We ran GGA-PBEsol on Co2P2O7 in P21/c (remark: not the ground state) and found that its largest local magnetic moment (spin contribution) is 2.538 μ_B.
We ran AK13 on monoclinic Na₃VF₆ and found that its largest local magnetic moment (spin contribution) is 1.934 μ_B.
We ran HSE06 hybrid DFT on Ni₅O₈ in No. 12 (remark: not the ground state) and found that its largest local magnetic moment (spin contribution) is 1.703 μ_B.
We ran HSEsol on the (11-20) surface plane of LaFe in No. 166 (5.9 Å film) (remark: doubtful: the result may owe much to the strain of another method's geometry) and found that its largest local magnetic moment (spin contribution) is 2.488 μ_B.
We ran r2SCAN meta-GGA on HfVBr6 in P-31m and found that its largest local magnetic moment (spin contribution) is 2.553 μ_B.
When a Vac_{Sr}⁰ center (4-fold site) in Sr₃Ta₂O₈ in No. 166 (52-atom cell) is calculated with r²SCAN+rVV10 (remark: doubtful: the cell's symmetry or starting geometry may have kept it from a lower structure), the largest local magnetic moment (spin contribution) is 0.416 μ_B.
We ran GGA-PBEsol on a F_{O} center in CaWO₄ in No. 141 (1 in 24) (remark: doubtful: two programs disagree under PBEsol) and found that its largest local magnetic moment (spin contribution) is 0.275 μ_B.
We ran HSEsol on Cs₂AgFeCl₆ in No. 225 (remark: not the ground state) and found that its largest local magnetic moment (spin contribution) is 4.089 μ_B. Experimentally, Cs2AgFeCl6 (Fm-3m) has an ordered moment of 3.5 μB (for Fe, 1.5 K, neutron powder diffraction).
We ran GAM on CuMoO₄-III (remark: not the ground state; doubtful: the moment doesn't fit the electron count, so bands are partly filled on this k-mesh) and found that its largest local magnetic moment (spin contribution) is 0.539 μ_B.
When the (0 1 0) surface plane of Sc₂V₂O₇ in No. 12 (13.3 Å film) is calculated with r²SCAN+D3(BJ), the largest local magnetic moment (spin contribution) is 0.830 μ_B.
We ran GGA-PBEsol on the (10-10) surface plane of TiMn₂O₆ in No. 162 (8.3 Å film) (remark: not the ground state) and found that its largest local magnetic moment (spin contribution) is 2.355 μ_B.
We ran rev-vdW-DF2+U+SOC on the (0 1 0) surface plane of Ta₂VO₆ in No. 12 (3.7 Å film) and found that its largest local magnetic moment (spin contribution) is 2.682 μ_B and its largest magnitude of the atomic orbital moment μL is 0.055 μ_B.
When CeBr₃ in No. 176 is calculated with HISS, the largest local magnetic moment (spin contribution) is 0.989 μ_B.
We ran DFT-LDA on the (11-20) surface plane of CsYMnBr₆ in No. 149 (10.5 Å film) and found that its largest local magnetic moment (spin contribution) is 4.320 μ_B.
When a C_{O} center (next to 2 V) in cubic HfV₂O₇ in No. 205 (1 in 28) is calculated with r²SCAN+D3(BJ)-ATM (remark: doubtful: differences from other cells or methods may come from unequal k-meshes, smearings or other settings), the largest local magnetic moment (spin contribution) is 0.991 μ_B.
We ran r²SCAN+SOC on CsUAuSe₃ in No. 63 and found that its largest local magnetic moment (spin contribution) is 2.043 μ_B and its largest magnitude of the atomic orbital moment μL is 1.067 μ_B.
When a P_{Si} center in Sr₃VSi₂O₈ in No. 164 (1 in 6) is calculated with r2SCAN meta-GGA, the largest local magnetic moment (spin contribution) is 2.492 μ_B.
We ran GGA-PBEsol on a Vac_{P}⁰ center (site 2 of 5) in Al₈P₇As in No. 38 (32-atom cell) and found that its largest local magnetic moment (spin contribution) is 0.070 μ_B.
When TlCrOsO6 in P312 is calculated with GGA-PBEsol (remark: doubtful: the moment doesn't fit the electron count, so bands are partly filled on this k-mesh), the largest local magnetic moment (spin contribution) is 1.719 μ_B.
We ran HSE06 hybrid DFT on the (11-20) surface plane of BaMoF₆ in No. 166 (7.5 Å film) and found that its largest local magnetic moment (spin contribution) is 1.244 μ_B.
When NbCr₂Se₂S₄ in No. 8 is calculated with HSE06 hybrid DFT, the largest local magnetic moment (spin contribution) is 3.033 μ_B.
When a (0001) thin film of Ba₂NiF₆ (about 9 Å thick (on the ordered crystal's own axes), with Ca for the outermost Ba) is calculated with rVV10, the largest local magnetic moment (spin contribution) is 1.650 μ_B.
When Ca₃NiMnO₆ in No. 167 is calculated with PBEsol+U (remark: not the ground state), the largest local magnetic moment (spin contribution) is 2.574 μ_B. Experimentally, it has an ordered moment of 2.2 μB (for Mn, neutron powder diffraction).
We ran optPBE-vdW on a Vac_{Ge}⁰ center (site 3 of 6) in SnSiGe₂ in No. 25 (32-atom cell) and found that its largest local magnetic moment (spin contribution) is 0.000 μ_B.